DFT results

We ran derived from a Pourbaix diagram (r2SCAN+U, with tabulated energies of ions and oxides) on tetragonal CoTaO4 [I4_1md] and found that its largest thermodynamic driving force for aqueous decomposition at pH 0 over the 1.23 to 1.8 V potential window, normalized per Co atom is 1.00 eV.